Calculated properties

Crystal	Symmetry	Case	Method	Result	measured
In<sub>4</sub>TeS<sub>3</sub>	Fmm2, #42	-	DFT (LDA)	formation energy -0.41 eV per atom	-
SnNb<sub>5</sub>Ge<sub>2</sub>	Fmmm, #69	neutral antisite niobium on the tin sublattice (Nb<sub>Sn</sub>), 32-atom simulation cell	DFT-PBEsol	density of electronic states g(E) within roughly 0.4 eV on either side of the Fermi level 0.534 states/eV per atom	-
germanium monosulfide	P3m1, #156	2D sheet, 2L	HSEsol	calculated band-gap energy 1.86 eV	GeS (Pnma): band gap = 1.6 eV (nanostructure, 60 layers, absorption edge)
CdZn5O6	Cm	neutral Zn vacancy (site 2 of 5), 24-atom cell, from the pure elements	MACE-MPA-0 (machine-learned potential)	defect formation enthalpy ΔH<sub>f</sub> 4.80 eV	-
Ga<sub>5</sub>Ta<sub>4</sub>Hf<sub>6</sub>Ge	C2, #5	intermediate pair configuration	DFT-PBEsol	density of electronic states g(E) within roughly 0.4 eV on either side of the Fermi level 0.462 states/eV per atom; pair interaction energy (negative = attractive) 0.028 eV	-
ZrSSe	Pmn21	sheet, 1 layer	r2SCAN+D3(BJ)-ATM	CBM depth below vacuum 5.18 eV	-
CsK2OsO4	I-4m2	-	DFT-r2SCAN	formation energy -1.48 eV per atom	-
FeMn<sub>4</sub>Ge<sub>3</sub>	P-31m, #162	neutral manganese interstitial (Mn<sub>i</sub>), 32-atom simulation cell	DFT (LDA)	density of electronic states g(E) within roughly 0.4 eV on either side of the Fermi level 0.704 states/eV per atom; spin polarisation near the Fermi level -13.55 %; net spin magnetisation per cell 54.02 Bohr magnetons; largest single-site spin moment (m<sub>max</sub>) 3.337 Bohr magnetons	-
Fe6SiGe	P4/mmm	-	DFT-PBEsol	net spin moment 1.24 μ_B/atom	-
silver tetracyanoborate	P-43m, #215	-	DFT-HSE06	calculated largest eigenvalue gap in the neighborhood of the Fermi level 6.073 eV; calculated energy gap between occupied and unoccupied states 6.073 eV	-
Ni<sub>12</sub>Co<sub>3</sub>Fe	P4/mmm, #123	-	PET-OMat-S (machine-learned potential)	elastic stiffness constant C<sub>44</sub> 130.9 GPa; Voigt-Reuss-Hill Poisson ratio ν<sub>VRH</sub> 0.279	-
Hf<sub>2</sub>S<sub>3</sub> (11-20)	R-3, #148	film thickness 9.1 Å	HISS	vacuum work function 4.50 eV	-
B<sub>5</sub>P<sub>2</sub>AsSb<sub>2</sub>	C2, #5	-	SG4	formation energy 0.03 eV per atom	-
CuInAl	Ima2, #46	-	vdW-DF	volume 19.0 Å³ per atom	-
Au<sub>4</sub>SrBa	-	film with its surfaces parallel to the (100) planes, film thickness ca. 7 Å, Miller–Bravais indices {11-20} in the hexagonal parent, Cu substitution at the outermost Au positions	DFT-HSE06	vacuum work function 2.87 eV	-
AlGaNAs	P222<sub>1</sub>, #17	selenium substitutional on arsenic (Se<sub>As</sub>), 1/8 substitution	DFT-HSE06	substitution energy -0.80 eV	-
Ag2GaBO4	I-4	(100) surface, 12.1 Å film	DFT-r2SCAN	surface formation energy 1.29 J/m2	-
VAgCs<sub>2</sub>S<sub>4</sub>	Fddd, #70	-	DSH	calculated largest eigenvalue gap in the neighborhood of the Fermi level 3.466 eV; calculated energy gap between occupied and unoccupied states 3.466 eV	-
Ag<sub>2</sub>Au<sub>2</sub>La	I4/mmm, #139	-	r2SCAN+SOC	volume 22.0 Å³ per atom	-
Sr2In2Al	C2/m	neutral Sr interstitial, 30-atom cell, from the pure elements	DFT-PBEsol	defect formation enthalpy ΔH<sub>f</sub> 1.21 eV	-
ilmenite-type zinc metastannate (10-11)	R-3, #148	film thickness 17.5 Å	r2SCAN+D3(BJ)-ATM	CBM depth below vacuum 5.15 eV	-
Cs2NaYCl6	Fm-3m	neutral H interstitial, 30-atom cell, from the pure elements	DFT-PBEsol	defect formation enthalpy ΔH<sub>f</sub> 2.36 eV	-
Ga<sub>3</sub>B<sub>15</sub>P<sub>17</sub>O	P31m, #157	-	DFT-PBEsol	density of electronic states g(E) within roughly 0.4 eV on either side of the Fermi level 0.096 states/eV per atom	-
Ru<sub>10</sub>CrV	P1, #1	-	MACE-MPA-0 (machine-learned potential)	shear sound speed (polycrystalline) 3.747 km/s; θ<sub>D</sub> from elastic constants 519.0 K	-